Simulation summary

BiAlO2S in P4mm
functional: HISS
calculated lowest direct band-gap energy E_dir: 4.531 eV

scheelite-type SrMoO4 in I41/a, +0.75% biaxial strain in the (001) plane
functional: HSE06
calculated lowest direct band-gap energy E_dir: 5.249 eV

MgZn2STeSe in C2
functional: PBEsol+D3
calculated lowest direct band-gap energy E_dir: 1.344 eV

ordered Hf0.5Zr0.5O2 in Pmn2_1, uniaxial strain ∥ [100]: +3%, transverse dimensions constant
functional: DD-r2SCANH
calculated lowest direct band-gap energy E_dir: 5.410 eV

Cu2Bi2O2SSe in P4mm, [001] axis strained uniaxially by -1.2%
functional: mTASK
calculated lowest direct band-gap energy E_dir: 1.250 eV
measured: unstrained BiCuOS0.5Se0.5 (alloy, P4/nmm): band gap = 0.89 eV (infrared diffuse reflectance)

BaCaOSe in P63mc
functional: LC-ωPBE
calculated lowest direct band-gap energy E_dir: 8.674 eV
arithmetic mean of the Voigt and Reuss shear moduli: 19.99 GPa
VRH-averaged elastic modulus E: 52.65 GPa
second-order elastic constant C11: 71.55 GPa
second-order elastic constant C12: 35.66 GPa
second-order elastic constant C13: 37.72 GPa

YHBr2 in P6_3/mmc, +1.2% equibiaxial strain in (0001)
functional: B3PW91
calculated lowest direct band-gap energy E_dir: 4.928 eV

Ta2O5 in Pmmn, pressure: 20 GPa
functional: r²SCAN
calculated lowest direct band-gap energy E_dir: 3.324 eV
measured: Ta2O5 (Amm2) at ambient pressure: band gap = 4.0 eV (powder, diffuse reflectance)

InCdGaF6 in P312, +3.6% equibiaxial strain in (0001)
functional: GW (G0W0 from HSE06)
calculated lowest direct band-gap energy E_dir: 5.910 eV

YVO4 in I41/amd
functional: HSE06
calculated lowest direct band-gap energy E_dir: 4.442 eV
measured: band gap = 3.8 eV

K2RbScI6 in R3
functional: r²SCAN
calculated lowest direct band-gap energy E_dir: 2.992 eV

YAgOS in R-3m, keeping the YAgOSe lattice
functional: GGA-PBEsol
calculated lowest direct band-gap energy E_dir: 0.809 eV

NaAgPtCl6 in P312
functional: TASK
calculated lowest direct band-gap energy E_dir: 1.528 eV

SiP in P-3m1
functional: r2SCAN+D3(BJ)
calculated lowest direct band-gap energy E_dir: 2.152 eV
measured: SiP (Cmc21): band gap = 1.71 eV

Rb2Na2HgAs2 in R-3m, keeping the K2Na2HgAs2 lattice
functional: mBEEF
calculated lowest direct band-gap energy E_dir: 1.415 eV

HfPtSSe3 in Pm
functional: rVV10
remark: doubtful: the gap is so narrow that the bands may be crossed or inverted
calculated lowest direct band-gap energy E_dir: 0.451 eV

In2AlGaSe4 in P1, +0.8% equibiaxial strain in (001)
functional: TASK
calculated lowest direct band-gap energy E_dir: 1.722 eV

Sn2TaNbO7 in Cm, uniaxial strain ∥ [001]: +3%, transverse dimensions constant
functional: HSE06
calculated lowest direct band-gap energy E_dir: 2.901 eV

SrAg2S2 in I4_1/amd, [110] axis strained uniaxially by +1%
functional: HSE06
calculated lowest direct band-gap energy E_dir: 3.047 eV
strain energy Es: 0.255 meV atom⁻¹
axial stress under uniaxial loading (tensile positive): 0.335 GPa

K2ZnGeCl6 in R3, -1.5% biaxial strain in the (10-10) plane
functional: r²SCAN
calculated lowest direct band-gap energy E_dir: 4.018 eV

post-perovskite MgGeO3 in Cmcm
functional: DSH
calculated lowest direct band-gap energy E_dir: 6.080 eV
measured: MgGeO3 (Pbca): optical gap = 5.68 eV (polycrystal, 295 K, diffuse reflectance)

NaYRuH6 in F-43m, -0.8% equibiaxial strain in (111)
functional: B3LYP
calculated lowest direct band-gap energy E_dir: 4.419 eV

Ruddlesden-Popper Ba2SnO4 in I4/mmm, [110] axis strained uniaxially by +2%
functional: HSE06
calculated lowest direct band-gap energy E_dir: 4.628 eV

BaAg2SnS4 in I222, [010] axis strained uniaxially by -1.2%
functional: HSE06
calculated lowest direct band-gap energy E_dir: 2.096 eV
strain energy Es: 0.251 meV atom⁻¹
axial stress under uniaxial loading (tensile positive): -0.274 GPa

ordered Ga0.5Al0.5N in Pmn2_1, -4.5% equibiaxial strain in (001)
functional: DD-RSH-CAM
calculated lowest direct band-gap energy E_dir: 5.069 eV

MgSO4 in Pmn21
functional: DD-r2SCANH
calculated lowest direct band-gap energy E_dir: 10.57 eV

GaAlB3N5 in R3m, -0.75% equibiaxial strain in (0001)
functional: HSEsol
calculated lowest direct band-gap energy E_dir: 4.713 eV
strain energy Es: 1.853 meV atom⁻¹
direction-averaged in-plane stress σip (positive for tension): -5.247 GPa

Sc2Si4O11 in P-1, on the lattice of Al2Si4O11
functional: r2SCAN+D3(BJ)
calculated lowest direct band-gap energy E_dir: 4.704 eV

cubic diamond (C), ε_biax = +3% in the (110) plane, all other strains zero
functional: HSE06
calculated lowest direct band-gap energy E_dir: 6.199 eV
measured: unstrained C (diamond, Fd-3m): smallest direct gap = 7.02 eV (single crystal, 295 K, type IIb, optical)

SrPb3S4 in R-3m, uniaxial strain ∥ [1-100]: +1%, transverse dimensions constant
functional: HSE06
calculated lowest direct band-gap energy E_dir: 1.477 eV
strain energy Es: 0.789 meV atom⁻¹
axial stress under uniaxial loading (tensile positive): 0.932 GPa

Al3P2Sb in I-4m2, uniaxial strain ∥ [001]: +2%, transverse dimensions constant
functional: SCAN0
calculated lowest direct band-gap energy E_dir: 2.732 eV

wurtzite BeTe, +2.4% equibiaxial strain in (0001)
functional: MS2
calculated lowest direct band-gap energy E_dir: 2.904 eV
measured: unstrained BeTe (F-43m): smallest direct gap = 4.1 eV (298 K)